First-principles data

formula  symmetry  system  theory  remark  result  lab value
In2GaAl2N5  I-4m2  neutral Al-on-In antisite, 50-atom cell  PBEsol  -  theoretical largest spacing between adjacent energy levels near the Fermi level 1.128 eV; theoretical energy separation between the highest filled and lowest empty states 1.128 eV  -
Cr3KS5  C2/m, #12  Cd_Cr (site 1 of 4), 1 of 12 replaced  HSE06  not the ground state  theoretical largest spacing between adjacent energy levels near the Fermi level 1.017 eV; theoretical energy separation between the highest filled and lowest empty states 0.000 eV; total spin magnetic moment of the cell 32 μB; maximum local spin moment 3.115 μB  -
BiF3  Pnma  neutral H interstitial, 32-atom cell  r2SCAN+D3(BJ)-ATM  doubtful: it relaxed to a cell whose proportions differ from the given one's by over 8%  theoretical largest spacing between adjacent energy levels near the Fermi level 3.715 eV; theoretical energy separation between the highest filled and lowest empty states 1.253 eV  -
Cr3InMg2S8  R-3m, #166  -  WC  not the ground state  theoretical largest spacing between adjacent energy levels near the Fermi level 0.650 eV; theoretical energy separation between the highest filled and lowest empty states 0.650 eV  -
Cd2Cs2OSe2  C2/m, #12  -  vdW-DF2  -  theoretical largest spacing between adjacent energy levels near the Fermi level 1.377 eV; theoretical energy separation between the highest filled and lowest empty states 1.377 eV  -
zinc-blende BeS  F-43m  Sn substituting for Be, 1 in 27  PBEsol  -  theoretical largest spacing between adjacent energy levels near the Fermi level 1.732 eV; theoretical energy separation between the highest filled and lowest empty states 0.385 eV  undoped BeS (F-43m): band gap = 5.5 eV
AlMnS7Y3  P6_3, #173  -  r2SCAN+rVV10  not the ground state  theoretical largest spacing between adjacent energy levels near the Fermi level 1.318 eV; theoretical energy separation between the highest filled and lowest empty states 1.318 eV  -
CuS4SrTa  P2_1/m, #11  Cu_Ta^{×}, 28 atoms/cell  HSE06  -  theoretical largest spacing between adjacent energy levels near the Fermi level 2.338 eV; theoretical energy separation between the highest filled and lowest empty states 0.515 eV  -
ordered GaAs0.5Sb0.5  Pmn2_1, #31  Si_Ga (next to 1 As and 3 Sb), 1 of 16 replaced  r2SCAN  -  theoretical largest spacing between adjacent energy levels near the Fermi level 0.309 eV; theoretical energy separation between the highest filled and lowest empty states 0.000 eV  undoped GaAs0.5Sb0.5 (alloy, F-43m): band gap = 0.81 eV
GeKLaSe4  P2_1, #4  Ge_Se^{×} (site 1 of 4), 28 atoms/cell  HSE06  -  theoretical largest spacing between adjacent energy levels near the Fermi level 1.366 eV; theoretical energy separation between the highest filled and lowest empty states 1.366 eV; total spin magnetic moment of the cell 2 μB; maximum local spin moment 0.576 μB  -
AgAlSe2  P4_2/m, #84  -  HSE06  -  theoretical largest spacing between adjacent energy levels near the Fermi level 3.406 eV; theoretical energy separation between the highest filled and lowest empty states 3.406 eV  AgAlSe2 (I-42d): band gap = 2.55 eV
AuBaScTe3  Cmcm, #63  S_Te (3-fold site), 1 of 18 replaced  HSE06  -  theoretical largest spacing between adjacent energy levels near the Fermi level 1.000 eV; theoretical energy separation between the highest filled and lowest empty states 1.000 eV  -
BeGeHgSe4  I-4, #82  V_Ge^{×}, 35 atoms/cell  HSE06  -  theoretical largest spacing between adjacent energy levels near the Fermi level 1.174 eV; theoretical energy separation between the highest filled and lowest empty states 1.174 eV  -
F5NiRb2  P4/mmm, #123  F_i^{×}, 32 atoms/cell  HSE06  -  theoretical largest spacing between adjacent energy levels near the Fermi level 2.484 eV; theoretical energy separation between the highest filled and lowest empty states 0.000 eV; total spin magnetic moment of the cell 3 μB; maximum local spin moment 0.879 μB  -
Ba2O6SeSr  Fm-3m, #225  -  DD-r2SCANH  -  theoretical largest spacing between adjacent energy levels near the Fermi level 5.839 eV; theoretical energy separation between the highest filled and lowest empty states 5.839 eV  -
ordered Ge0.75Si0.25C  Cm, #8  -  B1WC  -  theoretical largest spacing between adjacent energy levels near the Fermi level 0.816 eV; theoretical energy separation between the highest filled and lowest empty states 0.816 eV  -